| Formula | Space group | Theory | Cell volume per atom [Å3/atom] | experiment |
|---|---|---|---|---|
| SrLa2AlO | P4/mmm | r2SCAN+rVV10 | 26 | - |
| Ce3PuO8 | Cmmm | r2SCAN+U | 13 | - |
| Ac2CdTcO6 | C2/m | r2SCAN meta-GGA | 14 | - |
| SrAg2Al2 | I4/mmm | r2SCAN meta-GGA | 22 | - |
| K2PbGeO4 | Pmn2_1 | r2SCAN meta-GGA | 19 | - |
| BaAuAl3 | I4mm | r2SCAN meta-GGA | 23 | - |
| Ce3CuGeS7 | P6_3 | r2SCAN meta-GGA | 22 | - |
| NbMo14Cr | P4/mmm | r2SCAN meta-GGA | 16 | - |
| KLi2Au2As2 | R-3m | r2SCAN meta-GGA | 21 | - |
| C10H10Br8N2Sn | P-1 | r2SCAN+rVV10 | 16 | volume = 16.66 Å³/atom (293 K, diffraction) |
| IrCu3 | P4/nmm | r2SCAN meta-GGA | 12 | - |
| Zr3AuO | Cmcm | r2SCAN meta-GGA | 18 | - |
| ZrNb2Ga4 | I4/mmm | r2SCAN meta-GGA | 17 | - |
| MnCu4Zn5 | P4/mmm | r2SCAN meta-GGA | 13 | - |
| Y4Ir3Au | P4/mmm | r2SCAN meta-GGA | 21 | - |
| AgAlSiO4 | R3c | r2SCAN meta-GGA | 18 | - |
| LiPbLuSe3 | C2/m | r2SCAN meta-GGA | 25 | - |
| ScTiPd2 | Fm-3m | r2SCAN meta-GGA | 17 | - |
| C11H8N3NiS4 | P-1 | r2SCAN+rVV10 | 13 | - |
| CsNaMoS4 | P2_1/m | r2SCAN+rVV10 | 28 | - |
| Rb2NaPuCl6 | P2_1/c | r2SCAN+U | 31 | - |
| Rb4I3Br | Cmmm | r2SCAN+rVV10 | 47 | - |
| Ti5Ni4Zn | P4/mmm | r2SCAN meta-GGA | 14 | - |
| ScMnSi2 | Pbam | r2SCAN meta-GGA | 15 | - |
| Na2Pb2Ge2O7 | P-3 | r2SCAN meta-GGA | 15 | - |
| Ce2YNi2Si2 | R-3m | r2SCAN meta-GGA | 19 | - |
| CsK2IrO4 | I4/mmm | r2SCAN meta-GGA | 20 | - |
| C12H24MnN10O10 | P-1 | r2SCAN+rVV10 | 9 | - |
| K4CuV5O15Cl | P4 | r2SCAN+U | 16 | volume = 16.40 Å³/atom (diffraction) |
| SrAuZn | C2/m | r2SCAN meta-GGA | 24 | - |
| MgPd2In6 | C2/m | r2SCAN meta-GGA | 22 | - |
| CuPd2Te4 | C2/m | r2SCAN meta-GGA | 23 | - |